First-principles data

Q: What does LDA give for PbSnZnS3 (I4mm) (remark: doubtful: it includes the strain energy of another functional's geometry)?
A: The formation energy is -0.51 eV per atom.

Task: estimate the MACE-MPA-0 (machine-learned potential) result for CaGeAs2 (I-42d, No. 122).
Answer: cell volume per atom 26.2 Å^3/atom

Q: What does LDA give for Cu2CdSnSeTe3 (Cm, No. 8) (-2% uniaxial strain along [100])?
A: The calculated bandgap energy is 0.00 eV.

Q: What does r²SCAN give for Pd5PtSn8 (P2/m, No. 10) (+2.4% shear strain between [001] and [010])?
A: The mean nearest-neighbour (NN) spacing is 2.709 Å, the minimum distance from Sn to its nearest neighbors is 2.671 Å and the first-shell Sn bond distance (max.) is 3.077 Å.

Q: What does LDA give for GeSi13 (Cm, No. 8) (at 1.5 GPa)?
A: The cell volume per atom is 19.4 Å^3/atom.

Q: What does TASK give for YPO4 (P6222) (remark: doubtful)?
A: The reciprocal of the direction-averaged inverse hole effective mass is 3.584 m0.

Q: What does GGA-PBEsol give for MoZrNbN2 (R3m)?
A: The cell volume per atom is 12.3 Å^3/atom.

Task: estimate the revTPSS result for Sc2Ti6N (Fm-3m, No. 225) (-3% uniaxial strain along [001]).
Answer: density of states within about 0.2 eV of the Fermi energy 1.276 states/eV per atom

Q: What does HSE06+D3(BJ) give for C4H12Br2CuN20 (P4nc, No. 104) (on the lattice of C4H12Cl2CuN20)?
A: The calculated bandgap energy is 3.04 eV.

Q: What does LDA give for Zr8MnNi (C2/m, No. 12) (+1.5% uniaxial strain along [010])?
A: The density of states within about 0.2 eV of the Fermi energy is 1.280 states/eV per atom.

Q: What does TASK give for Sr2MgS3 (P-3m1, No. 164)?
A: The reciprocal of the direction-averaged inverse hole effective mass is 0.647 m0.

Task: estimate the r²SCAN result for Ru4NiCu3Al8 (Amm2) (-1% biaxial strain in the (010) plane).
Answer: density of states within about 0.4 eV of the Fermi energy 0.325 states/eV per atom, strain-induced change in total energy 2.596 meV/atom and mean in-plane normal stress in the tension-positive convention -3.103 GPa

Task: estimate the MACE-MPA-0 (machine-learned potential) result for Co4AgNi (P-6m2, No. 187).
Answer: elastic constant C44 49.41 GPa, VRH Poisson's ratio 0.310, polycrystalline longitudinal sound velocity 5.247 km s⁻¹, shear sound speed (polycrystalline) 2.753 km s⁻¹ and Debye temperature (elastic) 398.3 K

Q: What does HSE03 give for Rh6CoPt (Cmmm, No. 65)?
A: The density of states within about 0.2 eV of the Fermi energy is 0.819 states/eV per atom, the DOS spin polarization near EF is -0.51 % and the highest spin moment of any atom is 2.485 μB.

Q: What does MACE-MPA-0 (machine-learned potential) give for sinoite (Si2N2O)?
A: The cell volume per atom is 12.2 Å^3/atom.
In experiments on it, the volume is 11.76 Å³/atom (diffraction).

Q: What does HSE12 give for Sc4RhCo2Hg (R-3m) (+2.4% biaxial strain in the (0001) plane)?
A: The net magnetic moment μ is 0.35 μB per atom.